DFT results

the (1 0 1) tetragonal SrGaAlSe4 surface (P4/nbm) (12.0 Å film) was studied in GGA-PBEsol, where its VBM depth below vacuum equals 5.76 eV.

Within HSE06 hybrid DFT, the (1 0 1) tetragonal AcZnAsO surface (P4/nmm) (3.8 Å film) is found to have a VBM depth below vacuum of 4.06 eV.

Within DFT-LDA, a sheet of PdSnSe4 (P2/m) (2 layers) is found to have a VBM depth below vacuum of 5.72 eV.

The (010) surface of Sr2CdTeO6 (C2/m) (5.7 Å film) was studied in GGA-PBEsol, where its VBM depth below vacuum equals 5.87 eV.

Within r2SCAN+SOC, the (100) surface of CaTl2Br4 (C2/m) (12.2 Å film) is found to have a VBM depth below vacuum of 6.50 eV.

the (0 1 0) monoclinic Ca2GaGeAs surface (P21/m) (4.1 Å film) was studied in r2SCAN meta-GGA, where its VBM depth below vacuum equals 2.93 eV.

the (10-11) trigonal Ti2SnO6 surface (P-31m) (12.4 Å film) was studied in r2SCAN+D3(BJ)-ATM, where its VBM depth below vacuum equals 7.65 eV.

Within r2SCAN+rVV10, the (100) surface of Rb2PdH4 (I4/mmm) (12.0 Å film) is found to have a VBM depth below vacuum of 4.67 eV.

Within PBEsol+D3(BJ), the (0 1 0) monoclinic AgCd2GaSe4 surface (Cm) (4.2 Å film) is found to have a VBM depth below vacuum of 5.57 eV.

the (0 1 0) monoclinic In2GaP2As surface (Cm) (10.2 Å film) was studied in GGA-PBEsol, where its VBM depth below vacuum equals 5.08 eV.

A neutral silicon-site vacancy (site 1 of 2) in a sheet of SiAs2 (48-atom cell) was studied in r2SCAN+rVV10, where its VBM depth below vacuum equals 5.12 eV.

the (1 0 0) tetragonal TiSiO4 surface (P-421m) (8.7 Å film) was studied in HSE06 hybrid DFT, where its VBM depth below vacuum equals 8.82 eV.

When GeS (orthorhombic (GeS-type, Pnma)) is measured, the ionisation energy is 5.7 eV (photoemission). the (11-20) rhombohedral GeS surface (R3m) (11.3 Å film) was studied in HSE06@PBE, where its VBM depth below vacuum equals 5.07 eV.

the (1 1 0) tetragonal Sr2CaBN3 surface (P4/mmm) (5.2 Å film) was studied in r2SCAN+SOC, where its VBM depth below vacuum equals 2.88 eV.

An isolated sheet of trigonal InGeTe3 (P-31m) (2 layers) was studied in HSE12, where its VBM depth below vacuum equals 5.80 eV.

The (100) surface of NaBGeO4 (I-4) (9.6 Å film) was studied in HSEsol+SOC, where its VBM depth below vacuum equals 7.47 eV.